- hexagonal Ti5Si3C [P63/mcm]: DFT-r2SCAN atomic volume 13.8 Å3/atom
- tetragonal PbPd2Dy2 [P4/mbm]: DFT-r2SCAN atomic volume 22.1 Å3/atom; vs expt.: volume 21.96 Å³/atom (diffraction)
- cubic ordered Hf0.75Zr0.25N [Pm-3m]: DFT-r2SCAN atomic volume 11.7 Å3/atom
- tetragonal lanthanum oxybromide [P4/nmm]: DD-RSH-CAM with spin-orbit coupling calculated bandgap energy 6.24 eV; vs expt.: optical gap 5.35 eV (powder, diffuse reflectance edge)
- rhombohedral NiCoSi4(11-20) [R-3m], nonmagnetic calculation: DFT-r2SCAN work function φ 5.03 eV
- monoclinic Ni5GeO8 [C2/m]: r²SCAN+U largest atomic magnetic moment 1.68 μB, magnetic polarization J 0.00 T, min(E_non-FM) − EFM -35.3 meV per magnetic atom
- cubic PdLa(110) [Pm-3m]: DFT-r2SCAN surface energy 0.77 J/m²
- orthorhombic TiBa3O5 [Amm2]: TASK calculated min. direct gap minus Eg (TASK mGGA) 0.15 eV
- tetragonal SnAl2Te [I-42d], temperature: 300: DFT-r2SCAN r2SCAN BTE lattice thermal conductivity along c at 300 K 16.42 W m-1 K-1, lattice thermal conductivity enhancement on isotopic purification at 300 K (r2SCAN) 6.3 %
- orthorhombic Be38Pt9HfLu2Li4 [Imm2]: DFT-r2SCAN calculated bandgap energy 0.38 eV
- orthorhombic scandium arsenate [Cmmm]: DFT-r2SCAN elastic shear modulus 115 GPa, E-modulus 290 GPa
- rhombohedral MnMgGe2O6 [R3]: r²SCAN+U bulk modulus B 185 GPa